Calculated properties

compound; symmetry; system; method; remark; energy of formation [eV/atom]; measured
La2Cu8AlIn; Immm, No. 71; -; WC; doubtful: it includes the strain energy of another functional's geometry; -0.19; -
Ti2Pt3; Cmcm, No. 63; -; DFT (r2SCAN); -; -1.01; -
NaSO2; P2/c; -; MACE-MPA-0 (machine-learned potential); -; -1.59; formation enthalpy = -1232 kJ/mol for Na2S2O4 (298.15 K, evaluated thermochemical data)
Ti3RhCo8; P2/m; -; DFT-PBEsol; -; -0.32; -
beta-BiTaO4; -; -; revTPSS; doubtful: it includes the strain energy of another functional's geometry; -2.21; -
Fe7InC2; Fm-3m, No. 225; -; BEEF-vdW; -; 0.14; -
GdPtSi; I41md; -; DFT-PBEsol; -; -1.18; -
Ga8PAs6Sb; Cm, No. 8; -; DFT-PBEsol; -; -0.28; -
cubic Mg2Si; -; -; hybrid DFT (HSE06); doubtful: it includes the strain energy of another functional's geometry; -0.19; formation enthalpy = -67 kJ/mol
AuTlSb; Pna21; -; DFT (r2SCAN); -; -0.12; -
Hf2CrSi2; P4/mbm, No. 127; -; hybrid DFT (HSE06); -; -0.50; -
LaHBr2; P63/mmc, No. 194; nanosheet, layer count 1; r2SCAN+D3(BJ); -; -1.95; -
Ta10Ge5Si; I422; -; DFT-PBEsol; -; -0.46; -
Co5Ga4Ge; P4/mmm, No. 123; -; hybrid DFT (HSE06); doubtful: it includes the strain energy of another functional's geometry; -0.11; -
MgYCu; P-62m; -; hybrid DFT (HSE06); -; -0.23; -
cristobalite-type GeO2; P41212, No. 92; -; optB86b-vdW; doubtful: it includes the strain energy of another functional's geometry; -1.61; GeO2 (hexagonal, P3121): formation enthalpy = -132.58 kcal/mol (298 K, fluorine bomb calorimetry)
Lu4Sc2IrO12; P1, No. 1; -; DFT (r2SCAN); -; -3.22; -
SrY2S3; P-3m1, No. 164; -; r2SCAN+SOC; doubtful: it includes the strain energy of another functional's geometry; -2.35; -
CdHgZnS3; C2, No. 5; -; PET-OMAD-S+D3(BJ) (machine-learned potential); -; -0.52; -
C54 TiGe2; -; -; r2SCAN+rVV10; doubtful: it includes the strain energy of another functional's geometry; -0.42; -
chalcopyrite ZnSnSb2; -; -; PBEsol+D3; doubtful: it includes the strain energy of another functional's geometry; 0.00; -
La2RhSn4; Amm2, No. 38; -; PET-MAD-S 1.6 (machine-learned potential); -; -0.81; -
LuSc5Ru4Al2; I4/mmm, No. 139; -; DFT (r2SCAN); -; -0.62; -
Ta4C2SeS3; Pm, No. 6; -; DFT (LDA); doubtful: it includes the strain energy of another functional's geometry; -1.01; -
Ag2In; I41/amd, No. 141; -; vdW-DF2; doubtful: it includes the strain energy of another functional's geometry; 0.17; -
CaY2Au3; P4/mmm, No. 123; -; rVV10; doubtful: it includes the strain energy of another functional's geometry; -0.87; -
PtSbSe; Pmn21, No. 31; -; BEEF-vdW; doubtful: it includes the strain energy of another functional's geometry; -0.36; -
Hf2Ta4Si3Ge; Amm2; -; DFT (r2SCAN); -; -0.64; -
CaNi3Sb2; C2/m, No. 12; -; DFT (LDA); doubtful: it includes the strain energy of another functional's geometry; -0.33; -
Co3NiPt4Se16; P1, No. 1; -; PET-OMat-S (machine-learned potential); doubtful: it includes the strain energy of another functional's geometry; -0.33; -
MgSc2MnO6; R-3; -; DFT-PBEsol; -; -2.84; -
VRuO3; P-1, No. 2; -; DFT (r2SCAN); -; -1.80; -